At the GAM level, PtTeCl₂ (space group P1̄) shows an average electron effective mass of 0.55 m0. At the PET-OMat-S (machine-learned potential) level, AgSbSn (space group Pmc2₁) shows a polycrystalline shear modulus in the Voigt-Reuss-Hill approximation of 7.48 GPa, a Young's modulus (Voigt–Reuss–Hill average) of 21.46 GPa, a maximum phonon frequency at Γ (simulation cell) of 113.3 1/cm, a Hill-averaged Poisson ratio of 0.435, a longitudinal wave speed cL in a polycrystal of 2.917 km s⁻¹ and a transverse acoustic velocity vT in polycrystalline form of 0.989 km s⁻¹. At the PBEsol level, Ra₄S₃O (space group C2/m) shows a polycrystalline shear modulus in the Voigt-Reuss-Hill approximation of 17.02 GPa, a Young's modulus (Voigt–Reuss–Hill average) of 45.13 GPa, a maximum phonon frequency at Γ (simulation cell) of 265.7 1/cm, a mixing enthalpy with respect to P63/mmc RaO and P63/mmc RaS of 80.18 meV/atom, a Hill-averaged Poisson ratio of 0.326 and a longitudinal wave speed cL in a polycrystal of 3.096 km s⁻¹. At the evGW0@PBEsol level, Tl₂ZnGeS₄ (space group I4̄2m) shows a calculated band gap of 1.60 eV. In the lab, unstrained MgSiO3 (enstatite) shows a refractive index of 1.66 (at 589 nm, single listed value). According to HSE06+BSE, high-pressure clinoenstatite (magnesium metasilicate) (-1.5% biaxial strain in the (001) plane) has a refractive index at λ = 589 nm from the Bethe–Salpeter equation of 1.722. According to PBEsol, BaCaAg₂As₂ (space group P3̄m1) has a polycrystalline shear modulus in the Voigt-Reuss-Hill approximation of 33.43 GPa, a Young's modulus (Voigt–Reuss–Hill average) of 83.77 GPa, a second-order elastic constant C11 of 131.7 GPa, a second-order elastic constant C12 of 47.78 GPa, a second-order elastic constant C13 of 31.07 GPa and a second-order elastic constant C33 of 64.09 GPa. According to r2SCAN, Ca₂La₂Ir (space group P4/mmm) has a basal-plane resistivity due to electron-phonon scattering at 300 K of 51.17 μΩ cm, a ρc (phonon-limited, 300 K) of 56.96 μΩ cm, an electron-phonon coupling strength λ of 0.360 and a 300 K electron mean free path of 5.931 nm. As measured, unstrained SnO2 (P42/mnm) has a volume of 11.92 Å³/atom (diffraction). According to r2SCAN, α-PbO2-type tin dioxide (+2.4% biaxial strain in the (001) plane) has a volume of 12.2 Å^3/atom. At the HSE06+D3(BJ) level, In₂Al₄Se₃S₃ (space group Cm) shows a polycrystalline shear modulus in the Voigt-Reuss-Hill approximation of 17.10 GPa, a Young's modulus (Voigt–Reuss–Hill average) of 43.47 GPa, a maximum phonon frequency at Γ (simulation cell) of 475.5 1/cm, a mixing enthalpy with respect to C2/m InAl₂S₃ and C2/m InAl₂Se₃ of -5.558 meV/atom and a Hill-averaged Poisson ratio of 0.271. According to r2SCAN, CdZn4Te5 (space group P3m1) (+2% biaxial strain in the (0001) plane) (remark: without LO-TO splitting) has a highest optical phonon frequency at Γ of 196 1/cm. According to OFR2, dimanganese nitride (space group P6₃/mmc) has a volume of 8.6 Å^3/atom. At the HSE06 level, MgPtAs (space group F4̄3m) shows a bulk modulus B of 112 GPa.